DFT results

At the r2SCAN+rVV10 level, Sr2FeO2Cl2 in I4/mmm shows a volume of 17.6 Å³ per atom. According to r2SCAN+D4, Ga3AlPSb3 in Cm (-2% biaxial strain in the (010) plane) has a volume of 25.6 Å³ per atom. At the LAK level, silver fluoride in P6_3/mmc (-1.2% biaxial strain in the (0001) plane) shows a volume of 15.0 Å³ per atom. When unstrained AgF (Fm-3m) is measured, the volume is 14.89 Å³/atom (diffraction). According to SOGGA11, TiCu2Ga in F-43m has a volume of 14.6 Å³ per atom. At the MACE-MPA-0 (machine-learned potential) level, delafossite YCuO2 in R-3m shows a volume of 15.9 Å³ per atom. According to TPSS, YAl2 in P6/mmm (+2% biaxial strain in the (0001) plane) has a volume of 21.1 Å³ per atom. According to DFT-LDA, rocksalt germanium selenide has a volume of 21.0 Å³ per atom. Experimentally, GeSe (Pnma) has a volume of 22.57 Å³/atom (diffraction). At the MACE-MPA-0 (machine-learned potential) level, Sr2Cr3As2O2 in I-4m2 (at 4 GPa) shows a volume of 16.6 Å³ per atom.